* Co7Ti in P-6m2: DFT (PBEsol) (remark: doubtful) mean atomic volume 10.8 Å³/atom
* Al4As3In2N3 in Cm: r2SCAN meta-GGA mean atomic volume 17.5 Å³/atom
* CdHg4SSe3Te in C222_1, ε_biax = +2% in the (010) plane: HSE06 hybrid DFT mean atomic volume 30.1 Å³/atom
* As4Ga4HgS in R3m: PET-OMAD-S (machine-learned potential) mean atomic volume 23.2 Å³/atom
* C4HN5 in P2_1/c, +0.5% [100] uniaxial strain: r2SCAN+D3(BJ) mean atomic volume 12.3 Å³/atom [experiment: unstrained C4HN5 (P21/c): volume 12.52 Å³/atom (110 K, diffraction)]
* CGe2Sn3 in P-4m2: r2SCAN meta-GGA mean atomic volume 24.1 Å³/atom
* Co4RhRu in C2/m: SevenNet-l3i5 (machine-learned potential) mean atomic volume 12.8 Å³/atom
* CoNi3Si4Ta4 in Pmm2: HISS mean atomic volume 14.7 Å³/atom